Calculated properties

## Y₄SiSe₃ [No. 139], (100) surface
r²SCAN results
workfunction: 2.80 eV

## V6O13 [Fmmm]
r²SCAN results
volume per atom: 11.3 Å^3/atom
expt.: V6O13 (Pc): volume = 11.52 Å³/atom (95 K, diffraction)

## Ta₂GeC [No. 194], (10-10) surface
r²SCAN results
workfunction: 4.03 eV

## Ti4PbC3 [P63/mmc]
r2SCAN+rVV10 results
rigidity modulus: 126 GPa
modulus of elasticity: 306 GPa

## InZr₃N [No. 221]
r²SCAN results
volume per atom: 18.3 Å^3/atom

## MnLi₂N₂ [No. 72], (010) surface
r²SCAN results
surface energy γ: 0.75 J m-2

## 1T-HfS₂ [No. 164]
a calculation of effective masses (r2SCAN on HSE06+D3's structure, without spin-orbit coupling) results
minimum directional electron effective mass: 0.46 mₑ
maximum directional electron effective mass: 2.26 mₑ
electron DOS mass: 2.02 mₑ
interband spacing to the next-higher band at the electron band edge: 3.16 eV
closest approach in energy of the next band to the lowest conduction band in the vicinity of the CBM: 2.88 eV
abs(Ec↑ − Ec↓): 0.00 eV

## PdI₂O₆ [No. 61], scheme: MBD-FI, parts: layers
HSE06+MBD-FI (on r2SCAN+rVV10's structures) results
HSE06+MBD-FI exfoliation energy: 37.3 meV/Å^2

## ordered BeSn₀.₈₇₅Ge₀.₁₂₅As₂ [No. 82]
HSE06 results
density ρ: 5.17 g/cc
energy relative to competing phases: 5 meV/atom

## La2(CN2)3 [C2/c]
r2SCAN+rVV10 results
volume per atom: 13.8 Å^3/atom

## Hf3ZrN4 [P63/mmc]
PBEsol results
bulk modulus B: 278 GPa

## BiPb₂La₄ [No. 122], (211) surface
r2SCAN+rVV10 results
surface energy γ: 0.99 J m-2

## MoGdC₂ [No. 62]
r²SCAN results
rigidity modulus: 103 GPa
modulus of elasticity: 264 GPa

## Zn₃O₉S₂ [No. 11]
r²SCAN results
density ρ: 3.89 g/cc
energy relative to competing phases: 6 meV/atom
cohesive energy Ec: 4.13 eV atom⁻¹

## Ni₅CaSi₃ [No. 63]
r²SCAN results
bulk modulus B: 149 GPa

## B8 MgTe
r2SCAN+rVV10 results
density ρ: 4.85 g/cc
cohesive energy Ec: 3.17 eV atom⁻¹
expt.: MgTe (phase not stated): cohesive energy = 571 kJ/mol, or 2.96 eV per atom (heats of formation); MgTe (wurtzite, P63mc): density = 3.86 g/cm³ (calculated (X-ray) density)

## RhRu₆Ta₅ [No. 71], (123) surface
PBEsol results
workfunction: 4.80 eV

## CuSb [No. 194], (11-21) surface
r²SCAN results
workfunction: 4.53 eV

## Al₄Ir₅Ta [No. 123], (105) surface
r2SCAN+rVV10 results
surface energy γ: 2.60 J m-2

## Ti₂CaO₅ [No. 59]
a search for surface states (r2SCAN) results
remark: may differ on a face or cut of like energy
calculated intrusion of empty surface bands into the bulk gap: 0.00 eV
calculated energy by which filled surface states extend into the bandgap: 0.40 eV
calculated energy range of the band gap covered by surface states: 0.40 eV

## α-Al₂SrO₄, (011) surface
r²SCAN results
surface energy γ: 1.48 J m-2

## Ag2In2Se3S [C2]
r²SCAN results
net magnetization: 0.00 μB/atom

## BaPdSe₂O₆ [No. 15], (100) surface
r²SCAN results
E_vac − E_VBM: 5.53 eV

## Ni₅Pr₂B₄ [No. 12]
r²SCAN results
bulk modulus B: 154 GPa